Simulation summary

compound; space group; system; experiment; method; remark; volume per atom [A^3/atom]
tetragonal LiCa₂PO; #123; -; -; MACE-MPA-0 (machine-learned potential); -; 17.6
tetragonal Li₂LaAlO₄; #121; -; -; PET-OMAD-S (machine-learned potential); -; 11.5
tetragonal Na₂MgSnSe₄; #82; at 2 GPa; -; AM05; -; 26.5
rhombohedral VFe₄AlSi₂; #166; -0.75% (101̄0) biaxial strain; -; DFT-HSE06; -; 10.4
Na2YAgI2Br4; P1; -; -; DFT-PBEsol; -; 32.6
tetragonal GaAl₂N₂As; #119; -; -; DFT-PBEsol; -; 14.1
ZrRu2Ge; P4/mmm; -; -; PET-OMAD-S (machine-learned potential); -; 15.0
rhombohedral La₃Au₃BiSbPH₃; #146; -; -; HSEsol; -; 19.6
2H delafossite GaCuO₂; -; -; GaCuO2 (R-3m): volume 11.32 Å³/atom (diffraction); DFT-r2SCAN; -; 11.0
orthorhombic Ta₃Pt₂; #69; -; -; EAM (force field); doubtful: it relaxed to a cell whose proportions differ from the given one's by over 8%; 17.3
trigonal BaIr₂O₆; #162; -; -; DFT (LDA); -; 14.4
Mg5S4Se; R3m; -; -; PBEsol+D3; -; 23.2